Q: What does LAK give for perovskite KMgF3 (Pm-3m) (remark: the highest polar mode's)?
A: The TO phonon frequency at Γ is 492 1/cm.

Task: estimate the AM05 result for chalcopyrite lithium gallium telluride.
Answer: lattice parameter a 6.365 Å and lattice parameter c 11.825 Å
Measurements on it find a = 6.338, c = 11.701 Å (chalcopyrite, 300 K, powder XRD).

Task: estimate the r2SCAN+rVV10 result for 3R-silver indium oxide.
Answer: formation energy -1.27 eV/atom

Q: What does GGA-PBEsol give for B20 PtAl (P213)?
A: The lattice parameter a is 4.869 Å.
Experimentally, it has a = 4.863 Å (FeSi type, powder XRD with LaB6 standard).

Task: estimate the MS2 result for Rb₄Ge(P₂Se₆)₂ (Pca2₁, No. 29).
Answer: cell volume per atom 31.8 Å^3/atom
In the lab, it shows a volume of 30.18 Å³/atom (293 K, diffraction).

Task: estimate the r2SCAN+D4 result for Ba(IO₃)₂·H₂O (C2/c, No. 15).
Answer: lattice parameter a 13.136 Å, cell length b 7.947 Å, lattice parameter c 9.001 Å and ∠(a, c) 131.29 deg
Experimentally, it has b = 7.981 Å (single crystal, 295 K, single-crystal X-ray diffraction, on the paper's own axes).

Task: estimate the revTPSS result for rock salt zirconium mononitride.
Answer: formation energy -1.87 eV/atom
Measurements on it find a formation enthalpy of -365.3 kJ/mol (298 K, NIST-JANAF thermochemical tables).

Task: estimate the PET-OMat, Reuss's bound at 300 K, on a structure that the potential relaxed and DFT didn't result for hexagonal close-packed osmium.
Answer: bulk modulus K 376 GPa
In experiments on Os (P63/mmc), the bulk modulus is 405.2 GPa (300 K).

Task: estimate the PBE+U result for palmierite-type barium orthovanadate.
Answer: ω_max(Γ) with LO-TO splitting 902 1/cm

Q: What does DD-r2SCANH with spin-orbit coupling give for orthorhombic GeS (Pnma) (on the r2SCAN+rVV10 structure)?
A: The theoretical energy gap is 1.74 eV.
Experiment gives it a band gap of 1.6 eV.

Task: estimate the r²SCAN result for orthorhombic yttrium trifluoride.
Answer: theoretical minimum direct band gap 8.67 eV

Q: What does GGA-PBE give for Re4Si7 (Cm)?
A: The lattice parameter a is 23.268 Å, the cell length b is 3.158 Å, the lattice parameter c is 8.339 Å and the ∠(a, c) is 92.80 deg.

Q: What does optB86b-vdW give for rock salt strontia (Fm3̄m, No. 225)?
A: The cell volume per atom is 17.1 Å^3/atom.
Experimentally, it has a volume of 17.01 Å³/atom (diffraction).

Q: What does BLYP give for pseudo-hollandite TlCr₅Se₈?
A: The cell volume per atom is 23.4 Å^3/atom.
Experiment gives it a volume of 20.76 Å³/atom (diffraction).

Task: estimate the r2SCANh result for barium nickel fluoride (BaNiF₄) (Cmc2₁, No. 36).
Answer: m_spin(Ni) 1.72 μ_B
Measurements on it find an ordered moment of 1.96 μB (orthorhombic, for Ni, 4.2 K).

Q: What does RPBE give for SrFe12O19 (P63/mmc)?
A: The m_spin(Fe) is 3.64 μ_B and the m_spin(O) is 0.41 μ_B.

Task: estimate the HSEsol result for face-centered cubic elemental silver.
Answer: polycrystalline shear modulus G 32.5 GPa, polycrystalline elastic modulus E 88.7 GPa, aggregate Poisson's ratio 0.364, C11 130 GPa, C12 97.8 GPa and C13 97.8 GPa
Experiment gives it a shear modulus of 29 GPa (polycrystal, cast block, average over directions, torsion), a Young's modulus of 82.7 GPa (isotropic), a Poisson's ratio of 0.367 (isotropic), a C11 of 124 GPa (single crystal, 300 K) and a C12 of 93 GPa (single crystal, 300 K).

Task: estimate the r2SCANh result for thallium vanadium sulfide (Tl₃VS₄) (I4̄3m, No. 217).
Answer: theoretical minimum direct band gap 2.81 eV
Experimentally, it has a band gap of 1.8 eV.

Task: estimate the PBE0 result for zinc blende cuprous fluoride.
Answer: lattice parameter a 4.864 Å

Task: estimate the BLYP result for orthorhombic tin(II) sulfide (Pnma, No. 62) (remark: of the electrons alone, at long wavelengths).
Answer: optical index n 2.65 and Δn 0.472
Experimentally, SnS (Pnma) has a refractive index of 3.6 (single crystal, doped, infrared reflectivity).

Task: estimate the r2SCAN+D3 result for dioptase (CuSiO₃·H₂O).
Answer: C33 177 GPa, C44 43.7 GPa and C66 42.7 GPa

Task: estimate the OFR2 result for B2 RuAl (Pm-3m).
Answer: lattice parameter a 2.977 Å
Experiment gives RuAl (Pm-3m) a = 2.992 Å (quoted from Fleischer et al.).

Q: What does AM05 give for PrFe4P12 (Im-3)?
A: The C33 is 359 GPa, the C44 is 121 GPa and the C66 is 121 GPa.

Q: What does B3LYP give for TlSe-type thallium indium diselenide?
A: The theoretical energy gap is 1.89 eV.
Experiment gives it a band gap of 1.12 eV (thermal gap from electrical transport).

Task: estimate the PBEsol+U result for BiMnO3 (C2/c) (on the r2SCAN+U structure) (remark: on the structure from r²SCAN+U, of the electrons alone, at long wavelengths).
Answer: optical index n 3.37 and Δn 0.244

Task: estimate the RPBE result for paramelaconite (Cu₄O₃).
Answer: lattice parameter a 6.015 Å and lattice parameter c 9.934 Å
In the lab, it shows a = 5.837, c = 9.932 Å.

Q: What does revPBE+D3 give for spessartine garnet Mn₃Al₂Si₃O₁₂ (remark: D3 may have made this false)?
A: The cell volume per atom is 9.8 Å^3/atom.
In the lab, it shows a volume of 9.78 Å³/atom (156 K, diffraction).

Task: estimate the r2SCAN0 result for hexagonal Laves phase CaMg₂.
Answer: formation energy -0.12 eV/atom
Measurements on CaMg2 (P63/mmc) find a formation enthalpy of -39.3 kJ/mol.

Task: estimate the optB86b-vdW result for indium(III) fluoride (InF₃) (R3̄c, No. 167).
Answer: formation energy -2.59 eV/atom
Experiment gives it a formation enthalpy of -1189 kJ/mol.

Q: What does BEEF-vdW give for γ-cuprous iodide (remark: without LO-TO splitting)?
A: The maximum zone-center phonon frequency (no LO-TO splitting) is 107 1/cm.
Experiment gives it a highest zone-centre phonon of 133.3 cm⁻¹ (zinc blende (gamma), single crystal, 10 K, first-order Raman scattering).

Task: estimate the OFR2 result for ottemannite Sn2S3 (Pnma).
Answer: cell volume per atom 23.7 Å^3/atom
In the lab, Sn2S3 (Pnma) shows a volume of 23.34 Å³/atom (diffraction).

Q: What does r2SCAN, Reuss's bound at 300 K give for strontium germanate (SrGeO₃) (Pm3̄m, No. 221)?
A: The bulk modulus K is 180 GPa.
In experiments on it, the bulk modulus is 203 GPa (powder, synchrotron X-ray diffraction at 22-55 GPa).